First-principles data

InV<sub>2</sub> (space group I4/mmm)
functional: DFT-HSE06
cell volume per atom: 15.7 Å^3/atom

Ti6PtAl (space group Pm-3)
functional: DFT-r2SCAN
electron-phonon coupling constant λ: 0.719
electronic mean free path at T = 300 K: 1.605 nm

Ti<sub>3</sub>ZrHf<sub>2</sub>N<sub>6</sub> (space group C2/m), +0.8% uniaxial strain parallel to [100]
functional: PET-MAD-S 1.6 (machine-learned potential)
remark: without LO-TO splitting
ω<sub>max</sub>(Γ): 555 1/cm

IrSF (space group P3m1), under 2 GPa
functional: DD-PBE0
calculated band gap: 2.04 eV

SnPd<sub>4</sub> (space group Cmmm)
functional: DFT-PBEsol
cell volume per atom: 17.0 Å^3/atom

NbAl (space group Fd-3m)
functional: DFT (LDA)
remark: doubtful
Fermi velocity averaged over the Fermi surface: 3.989 10⁵ m/s

Pb<sub>3</sub>RhLa (space group I4mm)
functional: DFT-HSE06
cell volume per atom: 27.3 Å^3/atom

AgCsTe (space group P-6m2)
functional: DFT-PBEsol
remark: doubtful
ε<sub>∞</sub> (isotropic average): 8.649
isotropically averaged refractive index n(λ → ∞): 2.941

Al<sub>7</sub>NAs<sub>6</sub> (space group R3)
functional: PET-OMat-S (machine-learned potential)
bulk elastic modulus: 77 GPa

Ag2HgSiO4 (space group Pmn21)
functional: LC-ωPBE
calculated direct gap E<sub>g</sub>,dir: 6.758 eV

c-zirconium(IV) nitride (space group I-43d), under biaxial strain of -0.5% in the (110) plane
functional: r2SCAN+D3(BJ)
cell volume per atom: 10.9 Å^3/atom
expt.: unstrained Zr3N4 (I-43d): volume = 10.94 Å³/atom (diffraction)

1T-hafnium diselenide (space group P-3m1), under 1 GPa
functional: GW (G0W0@r2SCAN)
calculated direct gap E<sub>g</sub>,dir: 2.323 eV
expt.: HfSe2 (1T, P-3m1) at ambient pressure: smallest direct gap = 2.02 eV (reflectivity)

Ru<sub>3</sub>Nb<sub>2</sub>La (space group P4/mmm)
functional: HSE03
electronic density of states near the Fermi level (within about 0.4 eV): 0.490 states/eV per atom

AlInS<sub>2</sub> (space group C2/m)
functional: DFT-r2SCAN
electronic density of states near the Fermi level (within about 0.2 eV): 0.040 states/eV per atom

MgAlGaSnAs4 (space group I-4), at 1 GPa
functional: MACE-MPA-0 (machine-learned potential)
min. optical phonon freq. at Γ (imag. as negative): 70.68 1/cm

HgNiYGe<sub>2</sub> (space group I-4m2), under biaxial strain of +0.75% in the (001) plane
functional: DFT-HSE06
calculated band gap: 0.00 eV

Zn<sub>2</sub>Ba<sub>3</sub>O<sub>5</sub> (space group Immm)
functional: DFT-HSE06
remark: doubtful
effective mass of electrons: 0.39 m₀

In<sub>5</sub>P<sub>2</sub>As<sub>3</sub> (space group Imm2)
functional: r2SCAN0
calculated band gap: 1.46 eV
expt.: In5P2As3 (alloy, F-43m): band gap = 0.79 eV (film, 77 K, photoluminescence)

Zn<sub>2</sub>SiGeSe<sub>6</sub> (space group R3)
functional: TASK
remark: doubtful
effective mass of electrons: 0.16 m₀

Sr3TaVO8 (space group R3m)
functional: DFT-HSE06
remark: without LO-TO splitting
ω<sub>max</sub>(Γ): 939 1/cm

CaSrCl<sub>2</sub>Br<sub>2</sub> (space group P-1)
functional: OFR2
E<sub>form</sub>: -2.47 eV atom⁻¹

TlBi<sub>2</sub>O<sub>4</sub>F (space group C2/m), fixed Bi<sub>2</sub>InO<sub>4</sub>F cell
functional: r2SCAN+D3(BJ)
min. optical phonon freq. at Γ (imag. as negative): 58.93 1/cm
ε<sub>∞</sub> (isotropic average): 5.953
isotropically averaged refractive index n(λ → ∞): 2.440

In<sub>4</sub>SSe (space group C2/m), under biaxial strain of +1% in the (001) plane
functional: DFT-PBEsol
min. optical phonon freq. at Γ (imag. as negative): 37.31 1/cm

Zn<sub>2</sub>LaBaSb<sub>2</sub> (space group P-3m1)
functional: DFT-HSE06
remark: doubtful: it includes the strain energy of another functional's geometry
E<sub>form</sub>: -0.81 eV atom⁻¹

Al6PAs2Sb3 (space group P3m1)
functional: DFT-r2SCAN
direction-averaged hole mass m<sub>h</sub> (harmonic mean): 0.294 m₀

Mo<sub>2</sub>V (space group C2/m)
functional: SevenNet-0 (machine-learned potential)
min. optical phonon freq. at Γ (imag. as negative): 112.7 1/cm

AlInCdTe<sub>4</sub> (space group I-4)
functional: DFT-HSE06
min. optical phonon freq. at Γ (imag. as negative): 50.08 1/cm

palladium ditelluride (space group P-3m1)
functional: PBEsol+DMFT
largest screened d-shell local moment in the paramagnetic phase: 0.035 Bohr magnetons
max. instantaneous d moment: 0.805 Bohr magnetons
mass enhancement m*/m: 1.017

MgLiCsS<sub>2</sub> (space group C2/m)
functional: DFT (LDA)
direction-averaged hole mass m<sub>h</sub> (harmonic mean): 1.356 m₀

MnSeF (space group P3m1), +2.25% [11-20]/[1-100] shear strain
functional: rVV10
remark: without LO-TO splitting
ω<sub>max</sub>(Γ): 297 1/cm

HgAu<sub>2</sub>Cl<sub>2</sub>Br<sub>2</sub> (space group C2)
functional: DFT-r2SCAN
ρ<sub>calc</sub>: 6.750 g cm⁻³
average distance from each atom to its closest neighbor: 2.400 Å
lattice parameter a: 8.286 Å
b-axis length: 13.09 Å
cell length c: 4.076 Å
conventional unit cell angle β: 113.3 °

AgKSe (space group Cmcm)
functional: HSE12s
calculated direct gap E<sub>g</sub>,dir: 2.990 eV